Simulation summary

We ran GGA-PBEsol on TiSi2C3 in P6_3mc, No. 186 and found that its directionally averaged hole effective mass (harmonic mean) is 0.782 m_0. We ran LAK on MgNb3 in Pm-3n, No. 223 (remark: doubtful: the average over energy may be far from the value at the Fermi level itself, and can even change the other way) and found that its mean density of states in a window of roughly ±0.4 eV centred on EF is 1.226 states/eV per atom. We ran GGA-PBE on Pd2GeSi in Pmn2_1, No. 31 and found that its mean atomic volume is 16 Å^3/atom. We ran r²SCAN on Pt2NiPdGe2Si2 in Pm, No. 6 (superlattice with 1/1 periodicity) (remark: doubtful: it includes the strain energy of another functional's geometry) and found that its formation energy is -0.5 eV/atom. We ran PET-MAD-S 1.6 (machine-learned potential) on HfTiSiGe in Pmmm, No. 47 (superlattice with 1/1 periodicity) and found that its mean atomic volume is 17 Å^3/atom. We ran GGA-PBEsol on LiScSe2 in P-6m2 and found that its directionally averaged hole effective mass (harmonic mean) is 0.579 m_0. When Cu2AlInO4 in P3m1 (2 + 2 superlattice) is calculated with GGA-PBE, the largest local spin magnetic moment μ_spin is 0.212 μB. When a free-standing 2D crystal of WSeTe (bilayer, 180° twist, Se above a hollow site) is calculated with HSE03 (remark: doubtful), the electron affinity (EA) is 3.2 eV. We ran GGA-PBEsol on LaYO3 in P3m1, No. 156 (superlattice with 3/3 periodicity) (remark: doubtful) and found that its directionally averaged hole effective mass (harmonic mean) is 3.384 m_0. We ran GGA-PBE on a free-standing 2D crystal of PtSeTe (two monolayers stacked with a 180° twist, tellurium above selenium) (remark: doubtful) and found that its ionization potential (IP) is 5.6 eV. When a free-standing 2D crystal of BiSbTe3 is calculated with HSE06@PBE, the calculated E_gap is 1.2 eV. We ran SevenNet-0 (machine-learned potential) on TaNbC in P3m1 and found that its c44 is 47.01 GPa, its Voigt-Reuss-Hill Poisson ratio ν_VRH is 0.370, its isotropic aggregate VP is 5.359 km s⁻¹, its polycrystalline transverse sound velocity is 2.434 km s⁻¹ and its elastic Debye temperature θD is 337.5 K. We ran r²SCAN on Ba2Bi in I4/mmm, No. 139 and found that its formation energy is -1.0 eV/atom. We ran TPSS on ZrC in P6_3/mmc, No. 194 and found that its mean density of states in a window of roughly ±0.4 eV centred on EF is 0.172 states/eV per atom. We ran PBE0@PBE on marcasite-type OsP2 and found that its calculated E_gap is 2.0 eV. When it is measured, the band gap is 1.2 eV (powder, 300 K, optical reflectance). When a free-standing 2D crystal of InGaSSe is calculated with PBE+D3(BJ), the formation energy is -0.5 eV/atom. When Al3SbAs2 in P3m1, No. 156 is calculated with r²SCAN, the effective mass of electrons is 0.12 m_0. When TaVCo6 in Cmme, No. 67 (superlattice with 2/2 periodicity) is calculated with GGA-PBEsol, the crystal density is 10.86 g/cm^3, the mean nearest-neighbor separation is 2.445 Å, the unit-cell edge length a is 5.008 Å, the b is 7.144 Å, the c is 10.01 Å and the average distance from V to its 12 nearest neighbors is 2.486 Å. We ran WC on SnSi3 in P3m1, No. 156 and found that its mean atomic volume is 24 Å^3/atom. When PdPtTe2Se2 in P3m1, No. 156 (superlattice with 1/1 periodicity) is calculated with GGA-PBEsol, the mean atomic volume is 22 Å^3/atom. When BaSrMg4Bi4 in P-3m1, No. 164 (superlattice with 2/2 periodicity) is calculated with GGA-PBE, the mean atomic volume is 34 Å^3/atom. We ran MACE-MPA-0 (machine-learned potential) on InAl2N2Sb in Imm2, No. 44 and found that its highest zone-center phonon frequency of the computed cell is 683.6 cm^-1. When ZrNbCN in Pmm2, No. 25 (superlattice with 2/2 periodicity) is calculated with PET-OMat-S (machine-learned potential), the bulk modulus is 247 GPa. We ran r²SCAN on TaVNbCN2 in Amm2, No. 38 (superlattice with 2/2 periodicity) and found that its average distance from V to its 6 nearest neighbors is 2.079 Å.